TaBAsO [P4/nmm, no. 129] was studied in HSEsol, where its calculated bandgap energy equals 0.00 eV.
ordered GaP0.5As0.5 [P4/mmm, no. 123] (on the lattice of In2PAs) was studied in vdW-DF3-opt2, where its Fermi velocity averaged over the Fermi surface equals 6.482 10⁵ m/s.
Within LDA, ordered Ga0.25Al0.75P0.75As0.25 [R3m, no. 160] is found to have an atomic volume of 20.6 Å³/atom.
Within PBEsol, ordered ScCo2Sn0.5Ge0.5 [P4/nmm, no. 129] is found to have a density of states N(E) averaged over approximately E_F ± 0.4 eV of 0.534 states/eV per atom, a spin polarisation near the Fermi level of 33.28 %, a shear modulus (VRH average) of 81.88 GPa, a Young's modulus E in the Hill approximation of 210.9 GPa, a second-order elastic constant C11 of 282.2 GPa and a second-order elastic constant C12 of 91.98 GPa.
CeAu2Ga2 [I4/mmm] was studied in LDA, where its spin polarisation near the Fermi level equals 65.95 %.
Within PBEsol+DMFT, Fe4CoPd2Ni [P4/mmm] is found to have a long-time d-shell moment in the paramagnet (maximum over sites) of 2.352 μ_B and a highest instantaneous on-site magnetic moment of the d electrons of 2.656 μ_B.
Ta5WRu4 [P4/mmm] was studied in HSE06, where its frequency of the lowest Γ-point optical mode (negative values denote imaginary frequencies) equals 52.23 cm-1.
Within HSE06, NaFeAlH6 [P312, no. 149] (-0.75% biaxial strain in the (0001) plane) is found to have an electron band mass of 1.09 m0.
YS [Fm-3m, no. 225] (on the lattice of LaS) was studied in PBEsol, where its incompressibility equals 41 GPa. In experiments on unstrained YS (Fm-3m), the bulk modulus is 96.95 GPa (single crystal, from ultrasonic single-crystal elastic constants).
LuAlO3 [R3m, no. 160] (on the lattice of BiAlO3) was studied in PBEsol, where its electron band mass equals 0.36 m0.
Within r²SCAN+D3(BJ), C10H10Cl4N2Pt [C2/m, no. 12] is found to have an atomic volume of 11.4 Å³/atom. In experiments on C10H10Cl4N2Pt (C2/m), the volume is 11.74 Å³/atom (173 K, diffraction).
Within r2SCAN, In2CoNi9 [P4/mmm] is found to have a ρ_calc of 9.407 g/cm^3, an average nearest-neighbor distance of 2.507 Å, a lattice parameter along the a axis of 3.643 Å, a c-axis length of 10.86 Å and an average of the 12 shortest interatomic distances from the In site of 2.616 Å.
Within PBEsol, ordered Hf1.5Ti0.5Cu [Amm2, no. 38] is found to have an atomic volume of 17.4 Å³/atom.
Within r²SCAN-L, CrPt5P [P4/mmm, no. 123] (spins alternating (110) planes) is found to have a density of states N(E) averaged over approximately E_F ± 0.4 eV of 0.706 states/eV per atom and a maximum spin magnetic moment on a single atom of 3.207 μ_B.
Within evGW@r²SCAN, Mo2VReTe8 [Imm2, no. 44] (+1% biaxial strain in the (010) plane) is found to have a calculated bandgap energy of 0.80 eV.
Sc3NbCo4 [P4/mmm] was studied in SevenNet-0 (machine-learned potential), where its frequency of the lowest Γ-point optical mode (negative values denote imaginary frequencies) equals 54.47 cm-1.
Within PBEsol, La3Rh4Ge4 [Immm] (+3% biaxial strain in the (001) plane, other dimensions held) is found to have a density of states N(E) averaged over approximately E_F ± 0.4 eV of 0.635 states/eV per atom, a strain-induced change in total energy of 27.45 meV/atom and a mean in-plane normal stress in the tension-positive convention of 6.932 GPa.
Y4RuNi3 [I4/mmm, no. 139] (I4/mmm order with 42% unlike pairs) was studied in r2SCAN, where its density of states N(E) averaged over approximately E_F ± 0.4 eV equals 0.601 states/eV per atom and its energy per atom referenced to the P4/mmm atomic arrangement equals 10.47 meV/atom.
Within r²SCAN+D3(BJ), ZrSnS2Se2 [P-3m1, no. 164] is found to have an electron band mass of 0.55 m0.
LaSc2ZnN [P4/mmm] was studied in PBEsol, where its formation enthalpy equals -0.82 eV per atom.
Pb2SbTaO6 [R-3, no. 148] (at 6 GPa) was studied in PBEsol (remark: doubtful: two programs disagree under PBEsol), where its calculated bandgap energy equals 1.01 eV.
Within PBEsol, Fe8Ag [I4/mmm, no. 139] is found to have a total magnetic moment per atom of 2.17 Bohr magnetons per atom.
Within MACE-MPA-0 (machine-learned potential), Au4CoGa [Cmmm, no. 65] (remark: without LO-TO splitting) is found to have a maximum zone-center phonon frequency (no LO-TO splitting) of 169 cm-1.
HfZrNi2Au2Al2 [P3m1] was studied in PBEsol, where its formation enthalpy equals -0.63 eV per atom.
Within r2SCAN, LuNb2Al4 [I4/mmm, no. 139] (+2% biaxial strain in the (001) plane) is found to have a strain perpendicular to the (001) plane of -1.306 %.
C18H10Cl2Sb2O4 [P2_1/c, no. 14] was studied in rVV10, where its density of states N(E) averaged over approximately E_F ± 0.4 eV equals 0.061 states/eV per atom, its shear modulus (VRH average) equals 7.79 GPa, its Young's modulus E in the Hill approximation equals 20.25 GPa and its ν (Hill average) equals 0.300.
Pb7SSe5Te [R3m, no. 160] (+1.5% uniaxial strain along [0001]) was studied in PBEsol (remark: doubtful: the gap is so narrow that the bands may be crossed or inverted), where its calculated bandgap energy equals 0.14 eV.
Within LDA, SrZrSb [I4/mmm, no. 139] is found to have a density of states N(E) averaged over approximately E_F ± 0.2 eV of 0.851 states/eV per atom.
Within PBEsol, Li9BiSb2 [Immm, no. 71] (+1.5% biaxial strain in the (001) plane) is found to have a frequency of the lowest Γ-point optical mode (negative values denote imaginary frequencies) of 37.69 cm-1.
Hf2ZrVN4 [Pmmm] (at 6 GPa) was studied in r2SCAN, where its d_max from V to its first coordination shell equals 2.227 Å and its volumetric strain equals -2.175 %.
Within PBEsol, Zr7W6O30 [P3, no. 143] is found to have a formation enthalpy of -2.72 eV per atom.
Within rev-vdW-DF2, W2TiMoS8 [P3m1] (+1.6% biaxial strain in the (0001) plane) is found to have an atomic volume of 18.7 Å³/atom.